First-principles data

formula; space group; case; functional; result; observed
O₇Sr₂W₂; C2/c; temperature: 300; Boltzmann equation in r²SCAN+U; "mean width of the phonons, as a share of their frequency, in r2SCAN+U at 300 K 6.1 %; share of the lattice thermal conductivity that is tunnelling between modes at 300 K by the Boltzmann equation in r2SCAN+U 34.49 %"; -
PtSSn; R3; -; r2SCAN meta-GGA; "shear modulus 62 GPa; Young's modulus 160 GPa"; -
AlInO₆Zn₃; R3m; -; r2SCAN meta-GGA; formation energy -2.05 eV per atom; -
Ca2Pb3Si3O11; P-6; -; HSE06 hybrid DFT; theoretical band gap 4.18 eV; -
SmErO3; Pnma; -; r²SCAN+rVV10; "density 8.62 g/cm³; energy above competing phases 30 meV/atom"; -
tungsten phosphide; P6̄m2; -; r2SCAN meta-GGA; "spin polarisation of the current, negative for the minority spin 0.00 %; lowest plasma frequency of any direction 5.60 eV; highest plasma frequency of any direction 6.72 eV; resistivity times mean free path 10.6 10⁻¹⁶ Ω m²; resistivity times mean free path, along the best axis 8.2 10⁻¹⁶ Ω m²; resistivity times mean free path, along the worst axis 12.3 10⁻¹⁶ Ω m²"; -
In2Se3; R3m; -; r2SCAN meta-GGA; net magnetic moment 0.00 μB per atom; -
CoCs₂O₆Te; P3̄m1; -; r²SCAN+U; theoretical band gap 1.71 eV; -
Al₂O₈P₂S₆W₃; P321; temperature: 300; r²SCAN+rVV10; lattice thermal conductivity along c at 300 K by the Boltzmann equation in r2SCAN 0.86 W/(m K); -
NbMo2Al; Fm-3m; element: Al; r²SCAN, initial state alone; "mean initial-state estimate of the Al 2p3/2 binding energy 71.13 eV; range of the initial-state estimates of Al 2p3/2 over the sites 0.00 eV"; -
BaO₅PdTb₂; Pnma; -; DFT (PBEsol); volume 14.2 Å³ per atom; BaO5PdTb2 (P4/mbm): volume = 14.06 Å³/atom (diffraction)
RhSbSe; Pbca; wavelength: 980, thickness: 1000, diameter: 20, bias: 1, gap: HSE06, bands: hse06; AMSET (on HSE06's bands); "mobility of electrons in the photodiode 331.2 cm²/(V s); mobility of holes in the photodiode 199.1 cm²/(V s)"; -
Be₁₀N₂O₇; R3m; temperature: 300, grain: 20; DFT (PBEsol); lattice thermal conductivity along c at 300 K by the Boltzmann equation in PBEsol 57.14 W/(m K); -
AgCdLiS₂Se₂Sn; C2; -; r2SCAN meta-GGA; net magnetic moment 0.00 μB per atom; -
BrSW; F4̄3m; -; HSE06 hybrid DFT; theoretical band gap 1.93 eV; -
(103) silver tetraiodozincate surface; I4̄; -; r2SCAN meta-GGA; surface energy 0.16 J/m²; -